Calculated properties

Q: What does LDA give for Ta5AgIn4 (space group P4/mmm, #123) (same cell size and shape as Hf5AgIn4)?
A: The N(E) within ~0.2 eV of E_F is 0.628 states/eV per atom.

Q: What does HSE06 give for CrI3 (space group Pm-3m, #221)?
A: The N(E) within ~0.2 eV of E_F is 0.490 states/eV per atom, the spin polarisation of the electronic states near the Fermi level is 99.39 % and the maximum atom-resolved spin moment is 4.331 Bohr magnetons.
Measurements on CrI3 (R-3) find an ordered moment of 3 μB (for Cr, 4 K, neutron powder diffraction).

Task: estimate the rSCAN result for Ni2TaAl (space group P4/mmm, #123).
Answer: N(E) within ~0.2 eV of E_F 0.639 states/eV per atom and mean Fermi velocity ⟨v_F⟩ 4.735 10⁵ m/s

Q: What does LAK give for fcc Ag (-1.5% equibiaxial strain in (111))?
A: The N(E) within ~0.2 eV of E_F is 0.271 states/eV per atom and the mean Fermi velocity ⟨v_F⟩ is 14.50 10⁵ m/s.

Q: What does PBEsol give for SiTe2 (space group I-42d) (at 6 GPa)?
A: The N(E) within ~0.2 eV of E_F is 0.159 states/eV per atom.

Task: estimate the OFR2 result for PdAu6Ga (space group I4/mmm, #139).
Answer: N(E) within ~0.2 eV of E_F 0.299 states/eV per atom

Q: What does HSE06 give for NbPd (space group P4/nmm, #129)?
A: The N(E) within ~0.2 eV of E_F is 0.583 states/eV per atom, the mean Fermi velocity ⟨v_F⟩ is 4.449 10⁵ m/s, the G_H is 38.48 GPa, the E_VRH is 108.6 GPa, the C11 is 236.5 GPa and the C12 is 234.0 GPa.

Task: estimate the PBEsol result for Pd3InSn2 (space group P-6m2, #187).
Answer: N(E) within ~0.2 eV of E_F 0.487 states/eV per atom

Q: What does r2SCAN give for Ni2CoCuIn2 (space group P3m1) (+1.5% biaxial strain in the (0001) plane)?
A: The N(E) within ~0.2 eV of E_F is 0.451 states/eV per atom, the spin polarisation of the electronic states near the Fermi level is -10.53 % and the maximum atom-resolved spin moment is 1.496 Bohr magnetons.

Task: estimate the HISS result for CV2 (space group P-3m1) (+1.2% uniaxial strain along [0001]).
Answer: N(E) within ~0.2 eV of E_F 0.301 states/eV per atom, mean Fermi velocity ⟨v_F⟩ 3.034 10⁵ m/s, strain energy 2.610 meV per atom and σ (uniaxial, tension positive) 6.299 GPa

Task: estimate the PBEsol result for FePd2PtNi4 (space group Pmmm) (on the lattice of FeCo2PtNi4).
Answer: N(E) within ~0.2 eV of E_F 1.118 states/eV per atom, spin polarisation of the electronic states near the Fermi level -44.98 %, G_H 128.5 GPa, E_VRH 343.2 GPa, maximum atom-resolved spin moment 2.810 Bohr magnetons and Poisson's ratio ν_H in the Hill approximation 0.335

Q: What does revTPSS give for Pu (space group Fddd, #70)?
A: The N(E) within ~0.2 eV of E_F is 2.068 states/eV per atom and the mean Fermi velocity ⟨v_F⟩ is 2.477 10⁵ m/s.

Task: estimate the HSE06 result for W2Ru5Ni (space group Amm2, #38) (+2% biaxial (001) strain at constant perpendicular cell length) (remark: doubtful: the average over energy may be far from the value at the Fermi level itself, and can even change the other way).
Answer: N(E) within ~0.2 eV of E_F 0.438 states/eV per atom

Task: estimate the PBEsol result for Ti6IrBi (space group Pm-3, #200) (at 6 GPa).
Answer: N(E) within ~0.2 eV of E_F 1.092 states/eV per atom

Q: What does PBEsol give for Cu2GePbP4 (space group I-4, #82)?
A: The N(E) within ~0.2 eV of E_F is 0.481 states/eV per atom.

Task: estimate the r2SCAN result for Cr3Si (space group Pm-3n) (+3% biaxial strain in the (001) plane, other dimensions held).
Answer: N(E) within ~0.2 eV of E_F 0.701 states/eV per atom and average in-plane stress (tensile positive) 17.05 GPa

Q: What does PBEsol give for CaMn2O3 (space group Cmmm, #65)?
A: The N(E) within ~0.2 eV of E_F is 0.320 states/eV per atom, the spin polarisation of the electronic states near the Fermi level is -46.82 %, the G_H is 69.22 GPa, the E_VRH is 172.4 GPa, the maximum atom-resolved spin moment is 2.830 Bohr magnetons and the Poisson's ratio ν_H in the Hill approximation is 0.246.

Q: What does HSE12s give for MoRu (space group R-3m, #166)?
A: The N(E) within ~0.2 eV of E_F is 0.701 states/eV per atom and the mean Fermi velocity ⟨v_F⟩ is 7.523 10⁵ m/s.

Q: What does r2SCAN give for Sc2PbSb (space group Cmcm, #63)?
A: The N(E) within ~0.2 eV of E_F is 0.389 states/eV per atom, the G_H is 33.92 GPa, the E_VRH is 87.23 GPa, the Poisson's ratio ν_H in the Hill approximation is 0.286, the polycrystalline longitudinal sound velocity is 4.062 km/s and the isotropic aggregate V_S is 2.225 km/s.

Task: estimate the PBEsol result for Pt7Cu (space group Fm-3m, #225) (-2% [111] uniaxial strain).
Answer: N(E) within ~0.2 eV of E_F 1.200 states/eV per atom, strain energy 5.296 meV per atom and σ (uniaxial, tension positive) -5.883 GPa

Task: estimate the PBEsol result for V2S3 (space group R-3c, #167).
Answer: N(E) within ~0.2 eV of E_F 0.514 states/eV per atom

Task: estimate the r2SCAN result for NiZn2Al (space group P63/mmc).
Answer: N(E) within ~0.2 eV of E_F 0.240 states/eV per atom

Task: estimate the TM result for TiMn2Al (space group P4/mmm, #123) (remark: doubtful).
Answer: N(E) within ~0.2 eV of E_F 0.497 states/eV per atom, mean Fermi velocity ⟨v_F⟩ 2.472 10⁵ m/s, spin polarisation of the electronic states near the Fermi level -67.01 % and maximum atom-resolved spin moment 1.789 Bohr magnetons

Q: What does r2SCAN give for UNi2P2 (space group I4/mmm, #139) (+2.25% [110] uniaxial strain)?
A: The N(E) within ~0.2 eV of E_F is 0.651 states/eV per atom, the spin polarisation of the electronic states near the Fermi level is 41.21 % and the maximum atom-resolved spin moment is 2.194 Bohr magnetons.

Task: estimate the LDA result for Al5SiS4 (space group I4/m, #87).
Answer: N(E) within ~0.2 eV of E_F 0.252 states/eV per atom

Task: estimate the r2SCAN result for Zr5MoSi4 (space group P4/m).
Answer: N(E) within ~0.2 eV of E_F 0.450 states/eV per atom

Q: What does LAK give for MgScRhPt (space group F-43m, #216)?
A: The N(E) within ~0.2 eV of E_F is 0.454 states/eV per atom and the mean Fermi velocity ⟨v_F⟩ is 4.097 10⁵ m/s.

Q: What does revTPSS give for Cu3Au-type Pt3Sn (-2% [111] uniaxial strain)?
A: The N(E) within ~0.2 eV of E_F is 0.308 states/eV per atom, the mean Fermi velocity ⟨v_F⟩ is 3.102 10⁵ m/s, the strain energy is 4.713 meV per atom and the σ (uniaxial, tension positive) is -4.855 GPa.

Q: What does PBEsol give for ordered In0.5Ga0.5Sb (space group R-3m, #166)?
A: The N(E) within ~0.2 eV of E_F is 0.572 states/eV per atom and the mean Fermi velocity ⟨v_F⟩ is 9.016 10⁵ m/s.

Q: What does r2SCAN give for ordered Sc2Si0.5Ge0.5Se (space group P2/m, #10) (same cell size and shape as Sc4SiGeS2)?
A: The N(E) within ~0.2 eV of E_F is 0.185 states/eV per atom.

Task: estimate the r2SCAN result for MnFePtNi5 (space group P4/mmm, #123).
Answer: N(E) within ~0.2 eV of E_F 0.487 states/eV per atom, spin polarisation of the electronic states near the Fermi level -39.35 % and maximum atom-resolved spin moment 3.651 Bohr magnetons

Task: estimate the LDA (VWN) result for AuPb (space group P21/m) (on the lattice of AuSn).
Answer: N(E) within ~0.2 eV of E_F 0.368 states/eV per atom and mean Fermi velocity ⟨v_F⟩ 9.608 10⁵ m/s